DFT results

Ag5Pt (space group P-62m)
functional: LDA+SOC
calculated VBM–CBM gap: 0.00 eV

NbLa2KO6 (space group C2/m)
functional: PBE0
calculated VBM–CBM gap: 6.05 eV

AlPt6Mg (space group P4/mmm)
functional: r2SCAN
calculated VBM–CBM gap: 0.00 eV

lithium aluminum disulfide (LiAlS2) (space group I-42d)
functional: HSE06
calculated VBM–CBM gap: 4.61 eV

A15 V3Sn (space group Pm-3n), -1.5% uniaxial strain along [110], other dimensions held
functional: HSE06
calculated VBM–CBM gap: 0.00 eV
observed: unstrained V3Sn (Pm-3n): band gap = 0 eV (a metal, no gap)

ordered YZrGe0.5Si0.5 (space group P4mm)
functional: SOGGA11
calculated VBM–CBM gap: 0.00 eV

Co4Pt3Ni (space group C222)
functional: r2SCAN
calculated VBM–CBM gap: 0.00 eV

AuAgN4Te2 (space group P-1), under uniaxial strain of +1.5% in the [010] direction, other dimensions fixed
functional: HISS
remark: doubtful: a control may not isolate what it is meant to, or may not be quite as described
calculated VBM–CBM gap: 0.69 eV

Ga6PAs4Sb (space group P3m1)
functional: mTASK
calculated VBM–CBM gap: 0.45 eV

Y2O2ClI (space group P4mm), on the lattice of La2O2ClI
functional: HSE06
calculated VBM–CBM gap: 4.38 eV

PdSr3Ba (space group I4mm)
functional: PBEsol
calculated VBM–CBM gap: 0.00 eV

gallium(II) sulfide (GaS) (space group R-3m), under uniaxial strain of -1.5% in the [0001] direction, other dimensions fixed
functional: GW (G₀W₀@HSE06)
calculated VBM–CBM gap: 2.64 eV
observed: GaS (3-layer polytype, R-3m): band gap = 2.55 eV (film, room-temperature photoluminescence)